Calculated properties

r2SCAN gives the (101) surface of monoclinic LiTiTa3N5 (C2, No. 5) a surface energy of 2.27 J/m2.

r2SCAN+U+rVV10 gives triclinic Mn13Ge2I24 (P-1, No. 2) a bulk modulus of 18 GPa.

r2SCAN gives the (010) surface of orthorhombic TiRu3O8 (Immm, No. 71) a surface energy of 1.00 J/m2.

DD-RSH-CAM with spin-orbit coupling predicts that rhombohedral Bi6O8Te (R-3, No. 148) has a calculated band gap of 2.65 eV.

r2SCAN+rVV10 predicts that BaZn3O4 (P21/m) has a shear modulus of 23 GPa and a Young's modulus of 64 GPa.

r2SCAN predicts that orthorhombic BaSrZr2O6 (Pmn2_1, No. 31) has a formation energy of -3.58 eV/atom.

r2SCAN predicts that triclinic Sr9Ru16O48(O2)2 (P-1, No. 2) has a volume of 13.9 Å³/atom.

r2SCAN+U gives the (100) surface of triclinic FeTi2VO6 (P1, No. 1) (on: cation) (remark: with the H2O split) an adsorption energy of H2O on a metal or metalloid ion of -1.46 eV and an adsorption energy of CO on a metal or metalloid ion less that of H2O of 0.36 eV.

Measurements on MoTe2 (P21/m) find a formation enthalpy of -84 kJ/mol (powder, 298.15 K, quoted from O'Hare and Hope). r2SCANh gives 2H-MoTe2 (P63/mmc) a formation energy of -0.32 eV/atom.

r2SCAN+U gives orthorhombic K2FeTiO4 (Pca2_1, No. 29) a volume of 16.0 Å³/atom.

r2SCAN+rVV10 gives rhombohedral Ca6N2Te3 (R-3c, No. 167) a density of 4.00 g/cm³, an energy above competing phases of -76 meV/atom and a cohesive energy of 4.34 eV/atom.

In experiments on TiSb2 (CuAl2-type, I4/mcm), the bulk modulus is 91 GPa (resonant ultrasound spectroscopy). r2SCAN+rVV10 predicts that orthorhombic TiSb2 (Pnnm, No. 58) has a bulk modulus of 90 GPa.

r2SCAN gives InAlP2 (Cm) a volume of 23.0 Å³/atom.

r2SCAN+rVV10 gives the (210) surface of YSi (Fm-3m) (remark: perhaps lowered by a distortion) a surface energy of 0.75 J/m2.

HSE06 gives orthorhombic K2Au2TiTe4 (C222, No. 21) a calculated least direct gap of 1.54 eV.

r2SCAN predicts that the (0001) surface of rhombohedral Ru5Pd2 (R-3m, No. 166) has a surface energy of 1.30 J/m2.

r2SCAN predicts that rhombohedral Li2ZrN2 (R-3m, No. 166) has a magnetic moment of 0.00 μB/atom.

Experimentally, Si (diamond cubic, Fd-3m) has a band gap of 1.12 eV (300 K, absorptance spectroscopy with Tauc analysis). HSE06 gives trigonal Si (P-31m, No. 162) a calculated band gap of 1.25 eV.

r2SCAN+U predicts that the (11-1) surface of monoclinic Mg3NiV4P16O48 (P2, No. 3) (remark: may be polar) has a surface energy of 0.86 J/m2.

r2SCAN+D3 gives hexagonal Hf4Te5 (P6_3/mmc, No. 194) (remark: the magnetic order is undecided) a magnetic moment of 0.13 μB/atom.

r2SCAN predicts that the (001) surface of triclinic PdCu47Ge6 (P1, No. 1) has a surface energy of 0.64 J/m2.

HSE06 gives monoclinic LiMgZn2GaO5 (P2_1, No. 4) a calculated least direct gap of 3.94 eV.

r2SCAN predicts that Sr7SnN6 (Pbcn) has a formation energy of -0.69 eV/atom.

HSE06 predicts that AcSCl (F-43m) has a calculated band gap of 4.73 eV.

r2SCAN gives orthorhombic GdBeScO4 (Pnma, No. 62) (remark: the magnetic order is undecided) a largest atomic moment of 6.84 μB, a magnetisation of 1.06 T and a lead of parallel spins over the best other order of 0.0 meV per magnetic atom.

r2SCAN predicts that FeNi2Cu (P4/mmm) has a formation energy of -0.02 eV/atom.

an estimate of Ce³⁺'s light (PBEsol ΔSCF and a learned potential's force constants) predicts that triclinic Li4CaMg2Ge2N6 (P-1, No. 2) has an estimated Stokes shift of Ce³⁺ of 0.27 eV and an estimated width of each of Ce³⁺'s two emission bands at 300 K of 227 meV.

r2SCAN gives the (212) surface of tetragonal ZrIrPt2 (P4/mmm, No. 123) a surface energy of 2.47 J/m2.

r2SCAN predicts that Si4B4O7N4H2 (P-1) has a volume of 13.2 Å³/atom.

HSE06 predicts that monoclinic HfTi2O6 (C2/c, No. 15) has a calculated least direct gap of 4.30 eV, a density of 5.57 g/cm³ and an energy above competing phases of 27 meV/atom.

r2SCAN gives hexagonal W3OsC2 (P-6m2, No. 187) a bulk modulus of 380 GPa.

r2SCAN predicts that monoclinic Y2Mo3O12 (C2/c, No. 15) has an electronic permittivity by r2SCAN of 4.08.